According to r²SCAN+rVV10, monoclinic Co₃FeS₄Se₄ [C2/m] has a volume of 16.9 Å^3/atom.
At the hybrid DFT (HSE06) level, cubic AgF₆Rb₂Y [Fm3̄m] shows a volume of 19.4 Å^3/atom.
At the rev-vdW-DF2 level, In2AlTeSe2 [Cm] (-3% biaxial strain in the (001) plane) shows a volume of 29.1 Å^3/atom.
At the rVV10 level, C4H7BrClNS2 [Cc] shows a volume of 12.8 Å^3/atom.
At the PET-MAD-S 1.6 (machine-learned potential) level, hexagonal AgAsSr [P6̄m2] shows a volume of 25.2 Å^3/atom. Measurements on AgAsSr (P63/mmc) find a volume of 24.55 Å³/atom (diffraction).
According to DFT-PBEsol, rhombohedral Cd₂S₃Se₂Zn₃ [R3m] (+2.4% [0001] uniaxial strain) has a volume of 22.9 Å^3/atom.
At the DFT (r2SCAN) level, Zr5Ga6 [Cmmm] shows a volume of 18.9 Å^3/atom.
According to DFT-PBEsol, Ta4VW [Pmmm] has a volume of 16.6 Å^3/atom.
According to DFT-PBEsol, orthorhombic Ge₂Nb₂PdPt [Pmc2₁] has a volume of 15.6 Å^3/atom.
According to DFT-PBEsol, tetragonal MnO₄Rb₃ [I4̄2m] (external pressure of 1 GPa) has a volume of 19.8 Å^3/atom.
According to MACE-MPA-0 (machine-learned potential), tetragonal Au₃Ti₄ [I4/mmm] has a volume of 17.0 Å^3/atom.
At the rev-vdW-DF2 level, trigonal antimony selenide bromide [P3m1] shows a volume of 29.8 Å^3/atom.
At the rev-vdW-DF2 level, monoclinic Ga₂Sb₂Se₃Te₃ [P2/m] shows a volume of 27.5 Å^3/atom.
According to DFT-PBEsol, tetragonal Al₂CaS₂Se₂ [P4̄] has a volume of 23.8 Å^3/atom.
According to DFT (r2SCAN), tetragonal CoCu₂PtSn₂Zr₂ [P4̄m2] has a volume of 16.5 Å^3/atom.
According to hybrid DFT (HSE06), MgNi2Ga [Fm-3m] has a volume of 12.6 Å^3/atom.
According to HSE06+D3, monoclinic C₆H₄INO [P2₁] has a volume of 13.6 Å^3/atom.
At the PET-OMat-S (machine-learned potential) level, Ni3Ag7 [C2/m] shows a volume of 15.6 Å^3/atom.
At the vdW-DF-C09 level, tetragonal ordered Hf₀.₅Zr₀.₅B [P4/mmm] shows a volume of 14.2 Å^3/atom.
At the DFT (r2SCAN) level, ZnMn2SnO6 [R3] (spins alternating (0001) planes) shows a volume of 10.7 Å^3/atom.
According to hybrid DFT (HSE06), cubic Cl₆CsV [F4̄3m] has a volume of 35.5 Å^3/atom.
At the DFT (LDA) level, cubic CrIr₃ [Pm3̄m] (+0.75% [111] uniaxial strain) shows a volume of 13.4 Å^3/atom.
At the DFT (r2SCAN) level, InTe2 [P-3m1] (-0.5% biaxial strain in the (10-10) plane) shows a volume of 30.5 Å^3/atom.
At the CHGNet 0.3.0 (machine-learned potential) level, rhombohedral Cu₂MnO₆Te [R3] shows a volume of 11.3 Å^3/atom.
At the BEEF-vdW level, Ti8Cr [I4/mmm] shows a volume of 16.5 Å^3/atom.
At the DFT-PBEsol level, Pb2Sn2MgS5 [R3m] (at 2 GPa) shows a volume of 22.6 Å^3/atom.
At the DFT-PBEsol level, monoclinic As₆BiGa₄In₄Sb [Pm] shows a volume of 27.3 Å^3/atom.
At the DFT (r2SCAN) level, CoAgNi6 [P2/m] shows a volume of 11.4 Å^3/atom.
At the HSE06+D3(BJ) level, orthorhombic C₁₂H₁₄Ru [P2₁2₁2₁] (external pressure of 3 GPa) shows a volume of 7.3 Å^3/atom. In the lab, C12H14Ru (P212121) at ambient pressure shows a volume of 8.68 Å³/atom (100 K, diffraction).
According to optB88-vdW, trigonal ordered TiS₁.₅Te₀.₅ [P3m1] (external pressure of 6 GPa) has a volume of 19.3 Å^3/atom.
According to r²SCAN+rVV10, monoclinic C₇H₅Bi [Pc] has a volume of 11.7 Å^3/atom.
At the DFT (r2SCAN) level, Co2AgNi5 [P2] (+1.5% biaxial strain in the (001) plane) shows a volume of 11.7 Å^3/atom.